tetragonal AgAs2PdSr (P4/nmm, tetragonal)
functional: MS-B86bl
remark: doubtful: it includes the strain energy of another functional's geometry
formation energy: -0.70 eV/atom

rhombohedral InPY2 (R-3m, rhombohedral)
functional: HSE06 hybrid DFT
remark: doubtful: it includes the strain energy of another functional's geometry
formation energy: -1.18 eV/atom

cubic Cr4MnTi3 (Im-3m, cubic)
functional: MACE-MPA-0 (machine-learned potential)
formation energy: 0.05 eV/atom

orthorhombic Pd3Ta (Pmmn, orthorhombic)
functional: HSE06 hybrid DFT
remark: doubtful: it includes the strain energy of another functional's geometry
formation energy: -0.60 eV/atom
lab value: Pd3Ta (I4/mmm): formation enthalpy -0.3742 eV/atom (direct synthesis calorimetry at 1473 K)

cubic AsBiRb6S8 (P-43m, cubic)
functional: MACE-MPA-0+D3(BJ) (machine-learned potential)
formation energy: -0.89 eV/atom

tetragonal lithium chloride (P42/mnm, tetragonal)
functional: SCAN+rVV10
remark: doubtful: it includes the strain energy of another functional's geometry
formation energy: -2.11 eV/atom
lab value: LiCl (cubic, Fm-3m): formation enthalpy -408.8 kJ/mol (298 K)

tetragonal Al5CuIr4 (P4/mmm, tetragonal)
functional: vdW-DF-C09
remark: doubtful: it includes the strain energy of another functional's geometry
formation energy: -0.77 eV/atom

Ca3Hg2As2P2 (Cm)
functional: DFT (PBEsol)
formation energy: -0.73 eV/atom

orthorhombic B4C2Co3RhY2 (C222, orthorhombic)
functional: SevenNet-0 (machine-learned potential)
formation energy: -0.51 eV/atom

monoclinic Sc3SeSi (P21/m, monoclinic)
functional: DFT-LDA
remark: doubtful: it includes the strain energy of another functional's geometry
formation energy: -1.03 eV/atom

gamma-copper molybdate
functional: HSE06 hybrid DFT
remark: doubtful: it includes the strain energy of another functional's geometry
formation energy: -1.50 eV/atom

orthorhombic NiPt3S4 (Fmmm, orthorhombic)
functional: PET-OMat-S (machine-learned potential)
formation energy: -0.40 eV/atom

monoclinic ordered W0.4Mo0.6S0.4Se1.6 (Cm, monoclinic), freestanding sheet, 1 layer
functional: optB88-vdW
remark: doubtful: it includes the strain energy of another functional's geometry
formation energy: -0.58 eV/atom

tetragonal Au8Sn (I4/mmm, tetragonal)
functional: PET-OMAD-S (machine-learned potential)
formation energy: -0.03 eV/atom

trigonal CsTeTl (P3m1, trigonal)
functional: r2SCAN meta-GGA
formation energy: -0.80 eV/atom

monoclinic Cd5HgS3Se2Te (Cm, monoclinic)
functional: DFT-LDA
remark: doubtful: it includes the strain energy of another functional's geometry
formation energy: -0.48 eV/atom

SrAg2GaS4 (I-42m)
functional: MACE-MPA-0 (machine-learned potential)
formation energy: -0.79 eV/atom

Ba2Sb2O7 (Cmcm)
functional: DFT (PBEsol)
formation energy: -2.09 eV/atom

hexagonal Mg5Sr (P6/mmm, hexagonal)
functional: DFT (PBEsol)
formation energy: -0.05 eV/atom

NbVCo2 (P4/mmm)
functional: PET-OMat-S (machine-learned potential)
formation energy: -0.12 eV/atom

rhombohedral CoNi2Pd (R3m, rhombohedral)
functional: DFT (PBEsol)
formation energy: 0.06 eV/atom

monoclinic NiPdPt10 (Cm, monoclinic)
functional: r2SCAN meta-GGA
remark: doubtful
formation energy: 0.02 eV/atom

cubic Al12NbTi3 (Im-3m, cubic)
functional: vdW-DF
remark: doubtful: it includes the strain energy of another functional's geometry
formation energy: -0.32 eV/atom

TiV2Mn (Immm)
functional: DFT (PBEsol)
formation energy: -0.17 eV/atom

VSn3S3Se5 (Pm), sheet, 1 layer
functional: DFT-LDA
remark: doubtful: it includes the strain energy of another functional's geometry
formation energy: -0.36 eV/atom

monoclinic SSe4Sn2TeZr (Cm, monoclinic)
functional: vdW-DF2
remark: doubtful: it includes the strain energy of another functional's geometry
formation energy: -0.48 eV/atom

monoclinic CdPb5S6 (C2/m, monoclinic)
functional: SCAN
remark: doubtful: it includes the strain energy of another functional's geometry
formation energy: -0.63 eV/atom

cubic AuCa4Mg (F-43m, cubic)
functional: HSE06 hybrid DFT
formation energy: -0.33 eV/atom

BaCu2S2 (Pnma)
functional: SevenNet-l3i5+D3(BJ) (machine-learned potential)
formation energy: -1.03 eV/atom

monoclinic Cu2Ga2SSe4Zn (Cm, monoclinic)
functional: DFT (PBEsol)
formation energy: -0.51 eV/atom

orthorhombic GaInLa3 (Fmmm, orthorhombic)
functional: r2SCAN meta-GGA
formation energy: -0.57 eV/atom

orthorhombic GePb2SSn2Te4 (Imm2, orthorhombic)
functional: r2SCAN meta-GGA
formation energy: -0.34 eV/atom